Calculated properties

When TiNi3Zn2 (space group P4/mmm) is calculated with r2SCAN meta-GGA, the enthalpy of formation is -0.3 eV/atom.
We ran EAM (force field) on intermetallic AlAg2 (space group I4/mmm) (remark: doubtful: it relaxed to a cell whose proportions differ from the given one's by over 8%) and found that its min. optical phonon freq. at Γ (imag. as negative) is 131.2 cm^-1.
When intermetallic Hf2Ga (space group I4/mmm) is calculated with optB86b-vdW, the electronic density of states near the Fermi level (within about 0.2 eV) is 0.449 states/eV per atom and the ⟨v_F⟩ is 5.234 10⁵ m/s.
We ran GAM on Ta3Ga2B2 (tantalum gallium boride) (space group Immm) and found that its enthalpy of formation is -0.3 eV/atom.
We ran HSE06 hybrid DFT on La2SnN (lanthanum tin nitride) (space group R-3m) (in the unit cell of Y2SnN) and found that its electronic density of states near the Fermi level (within about 0.2 eV) is 0.281 states/eV per atom and its ⟨v_F⟩ is 5.690 10⁵ m/s.
When BaReF6 (barium rhenium fluoride) (space group R-3) is calculated with optB88-vdW, the calculated energy gap is 1.6 eV.
We ran PET-OMat-S (machine-learned potential) on NiPt2Pd (space group P4/mmm) and found that its min. optical phonon freq. at Γ (imag. as negative) is 77.11 cm^-1.
When intermetallic NbRu5 (space group Cmmm) is calculated with MACE-MPA-0 (machine-learned potential), the min. optical phonon freq. at Γ (imag. as negative) is 85.51 cm^-1.
When NaCl-type CsF is calculated with GGA-PBEsol, the atomic volume is 26 Å³/atom. Measurements on it find a volume of 27.11 Å³/atom (diffraction).
We ran r2SCAN meta-GGA on CdCl2F2Rb2 (space group I4/mmm) and found that its min. optical phonon freq. at Γ (imag. as negative) is 55.58 cm^-1, its mean clamped-ion dielectric constant is 2.505, its directionally averaged long-wavelength refractive index is 1.583 and its birefringence (n_e − n_o) is 0.047.
When CoNi7 (space group Fm-3m) is calculated with r2SCAN meta-GGA, the atomic volume is 11 Å³/atom.
When Lu2Pt2Al (space group Immm) is calculated with GGA-PBEsol (remark: without LO-TO splitting), the top zone-centre optical mode is 351 cm^-1.